First-principles data

monoclinic Nb₂CuSr₃O₉ (space group No. 12) by hybrid DFT (HSE06) => calculated least direct gap 4.14 eV, calculated band gap with spin-orbit coupling 3.92 eV
trigonal SiSe₂ (space group No. 164) by HSE06+D3 => calculated least direct gap 1.90 eV, density 5.11 g/cm³, energy above competing phases 53 meV/atom [experimental value: SiSe2 (Ibam): density 3.65 g/cm³]
tetragonal BeMgSi₂P₄ (space group No. 82) by hybrid DFT (HSE06) => calculated least direct gap 1.96 eV, density 2.37 g/cm³, energy above competing phases 55 meV/atom
trigonal Cu₂PbSiS₄ (space group No. 154) by hybrid DFT (HSE06) => calculated least direct gap 2.55 eV
rhombohedral ZnCd₄Se₅ (space group No. 160) by hybrid DFT (HSE06) => calculated least direct gap 1.57 eV, calculated band gap with spin-orbit coupling 1.43 eV
Cs2Te (space group Pnma) by hybrid DFT (HSE06) => calculated least direct gap 2.71 eV [experimental value: band gap 3.2 eV (p-type)]
rhombohedral GaS (space group No. 160) by hybrid DFT (HSE06) => calculated least direct gap 2.74 eV [experimental value: GaS (phase not stated): smallest direct gap 3.05 eV (single crystal, 77 K)]
tetragonal Sr₃SiO₅ (space group No. 140) by hybrid DFT (HSE06) => calculated least direct gap 5.59 eV
scheelite-type CaMoO4 (space group I41/a) by hybrid DFT (HSE06) => calculated least direct gap 4.88 eV, calculated band gap with spin-orbit coupling 4.88 eV [experimental value: band gap 4.5 eV (tetragonal scheelite, single crystal, optical absorption), band gap 3.79 eV (tetragonal scheelite, powder, UV-vis diffuse reflectance)]
rhombohedral Y₂GeI₂ (space group No. 166) by HSE06+D3 => calculated least direct gap 0.94 eV, calculated band gap with spin-orbit coupling 0.34 eV, density 5.44 g/cm³, energy above competing phases -49 meV/atom
tetragonal Zn₂TeS (space group No. 122) by DFT (r2SCAN) => calculated least direct gap 2.00 eV
trigonal ZrGe₂O₆ (space group No. 162) by hybrid DFT (HSE06) => calculated least direct gap 5.50 eV, calculated band gap with spin-orbit coupling 5.32 eV
pseudowollastonite-type BaGeO₃ by hybrid DFT (HSE06) => calculated least direct gap 5.47 eV
rhombohedral GeSb₂Te₄ (space group No. 160) by HSE06+D3 => calculated least direct gap 0.22 eV, density 6.62 g/cm³, energy above competing phases 9 meV/atom [experimental value: GeSb2Te4 (stable, layered, R-3m): density 6.467 g/cm³ (calculated from lattice parameters)]
tetragonal RuSbO₄ (space group No. 109) by DFT (r2SCAN) => calculated least direct gap 0.85 eV, calculated band gap with spin-orbit coupling 0.35 eV
SrCaGe (space group Pnma) by r²SCANh => calculated least direct gap 1.11 eV, density 3.63 g/cm³, energy above competing phases -33 meV/atom
AgCuZnSiSe4 (space group I-4) by hybrid DFT (HSE06) => calculated least direct gap 1.43 eV
orthorhombic ScYSe₃ (space group No. 63) by hybrid DFT (HSE06) => calculated least direct gap 1.42 eV
orthorhombic SrNa₂Cl₄ (space group No. 63) by hybrid DFT (HSE06) => calculated least direct gap 6.39 eV
tetragonal InCu₂BSe₄ (space group No. 82) by hybrid DFT (HSE06) => calculated least direct gap 1.76 eV, calculated band gap with spin-orbit coupling 1.67 eV
tetragonal Ag₂KSbS₄ (space group No. 121) by hybrid DFT (HSE06) => calculated least direct gap 2.27 eV
tetragonal GaNaTe₂ (space group No. 140) by hybrid DFT (HSE06) => calculated least direct gap 1.03 eV
kambaldaite (NaNi₄(CO₃)₃(OH)₃·3H₂O) by r²SCAN+U => calculated least direct gap 4.11 eV
monoclinic BiSr₂TlO₆ (space group No. 12) by hybrid DFT (HSE06) => calculated least direct gap 1.03 eV